First-principles data

* Mg₄CdZnS₆ [#10], at a pressure of 4 GPa: r2SCAN atomic volume 17 Å³ per atom
* Cu₂HgSnSe₄ [#42]: M06-SX calculated energy band gap 0.5 eV; vs expt.: Cu2HgSnSe4 (stannite, I-42m): band gap = 0.17 eV (300 K, direct)
* Co4Ni3 [I4/mmm]: r2SCAN volumetric mass density 9.159 g/cm³, average nearest-neighbor distance 2.462 angstrom, lattice parameter a 2.474 angstrom, c 24.39 angstrom, mean bond length between the Ni site and its 12 nearest neighbours 2.475 angstrom
* Co₄Pd₄Pt₅ [#87]: PET-OMat-S (machine-learned potential) wavenumber of the lowest-lying optical phonon at the Brillouin zone centre (negative if imaginary) 74.00 cm^-1
* Mg3Y2O6 [R3m]: evGW0@r2SCAN calculated minimum direct energy gap 4.137 eV
* omega-phase titanium, +0.5% strain applied along the [0001] axis: MEAM (force field) atomic volume 18 Å³ per atom; vs expt.: unstrained Ti (P63/mmc): volume = 17.64 Å³/atom (diffraction)
* uranium monobismuthide [#225]: PBEsol atomic volume 30 Å³ per atom; vs expt.: volume = 32.22 Å³/atom (diffraction)
* Sc2Fe17 [R-3m]: MACE-MPA-0 (machine-learned potential) (remark: without LO-TO splitting) ω_max(Γ) 252 cm^-1
* Gd₄SnPTe₂ [#10], P2/m ordering, 46% unlike pairs: HSE06 calculated energy band gap 0.0 eV
* URh₂Si₂ [#139], +3.6% (110) biaxial strain, out-of-plane dimension fixed: optB86b-vdW calculated energy band gap 0.0 eV
* ZrS₅ [#63]: r2SCAN+D3(BJ) 589 nm refractive index 2.888, 193 nm refractive index 1.854, k (193 nm) 2.002
* AuAlSe₂ [#160]: SevenNet-0 (machine-learned potential) C44 3.86 GPa, Hill-averaged Poisson ratio 0.392, longitudinal wave velocity of the polycrystalline aggregate 2.656 km/s, polycrystalline shear wave velocity 1.119 km/s, Debye temperature derived from elastic moduli 126.0 K
* SrIr₂P₂ [#139], -3% strain applied along the [110] axis: r2SCAN density of states within about 0.2 eV of the Fermi energy 0.381 states/eV per atom, E_strain 16.69 meV atom⁻¹, uniaxial normal stress (compression negative) -9.929 GPa
* Cd3Zn3SSe5 [Cm]: r2SCAN formation energy -0.8 eV/atom
* FeMnNi₃ [#44]: HSE03 density of states within about 0.2 eV of the Fermi energy 0.354 states/eV per atom, near-EF spin polarization -37.44 %, largest atomic spin magnetic moment 3.804 Bohr magnetons
* C8H7SbS2 [P21]: r2SCAN+D3(BJ) volumetric mass density 2.003 g/cm³, average nearest-neighbor distance 1.252 angstrom, lattice parameter a 4.449 angstrom, unit-cell parameter b 8.569 angstrom, c 12.74 angstrom, conventional unit cell angle β 99.24 degrees
* MgZrZn [#129]: PBEsol atomic volume 19 Å³ per atom
* Mn₆Fe₃Co₂Ni [#8], Cm ordering, 33% unlike pairs: MACE-MPA-0 (machine-learned potential) energy per atom referenced to the Cm-ordered phase with 67% unlike pairs 1.145 meV atom⁻¹
* Ti₅Ni₆Al [#71]: MACE-MPA-0 (machine-learned potential) isotropic shear modulus μ (Hill approximation) 31.89 GPa, E_VRH 88.87 GPa, Hill-averaged Poisson ratio 0.393, longitudinal wave velocity of the polycrystalline aggregate 5.344 km/s, polycrystalline shear wave velocity 2.241 km/s, Debye temperature derived from elastic moduli 317.1 K
* L12 Ni₃Sn [#221]: PBEsol atomic volume 12 Å³ per atom; vs expt.: volume = 13.03 Å³/atom (diffraction)
* La₃NbO₇ [#62]: HSE06 compression modulus 115 GPa
* C₁₈H₈N₄Se₂ [#12]: HSE06+D3(BJ) density of states within about 0.4 eV of the Fermi energy 0.056 states/eV per atom
* RbYBiH [#160], cell parameters taken from RbInBiH: r2SCAN isotropic shear modulus μ (Hill approximation) 7.59 GPa, E_VRH 20.91 GPa, C11 35.66 GPa, C12 27.02 GPa, C13 22.20 GPa
* ZrPdSi [#189]: r2SCAN volumetric mass density 7.583 g/cm³, average nearest-neighbor distance 2.601 angstrom, lattice parameter a 6.640 angstrom, c 3.884 angstrom, mean bond length between the Pd site and its 12 nearest neighbours 2.854 angstrom
* antiperovskite Y₃TlC: optB88-vdW atomic volume 24 Å³ per atom
* hexachlorobenzene (C₆Cl₆): rVV10 CBM effective mass 0.75 m_e
* YAgGa [C2/m]: HSE12s+SOC density of states within about 0.2 eV of the Fermi energy 0.427 states/eV per atom
* Al₂B₃P₄As [#160]: SevenNet-l3i5 (machine-learned potential) atomic volume 15 Å³ per atom
* Sr₂Cu₂O₅ [#55], uniaxial ε_[100] = +2.4%, ε⊥ = 0: r2SCAN+SOC calculated energy band gap 0.0 eV
* RbPaF₆ [#67], at a pressure of 2.5 GPa: r2SCAN+D3(BJ) d_max from F to its first coordination shell 2.630 angstrom, relative volume variation -13.43 %
* BiInSb₂Te₆ [#5], C2 ordering, 58% unlike pairs: PET-OMAD-S (machine-learned potential) isotropic shear modulus μ (Hill approximation) 10.56 GPa, E_VRH 29.45 GPa, highest zone-center phonon frequency of the computed cell 140.0 cm^-1, Hill-averaged Poisson ratio 0.395, longitudinal wave velocity of the polycrystalline aggregate 2.915 km/s, polycrystalline shear wave velocity 1.216 km/s
* MnMoSe3Te [Pm]: r2SCAN+rVV10 (remark: doubtful: it includes the strain energy of another functional's geometry) formation energy -0.4 eV/atom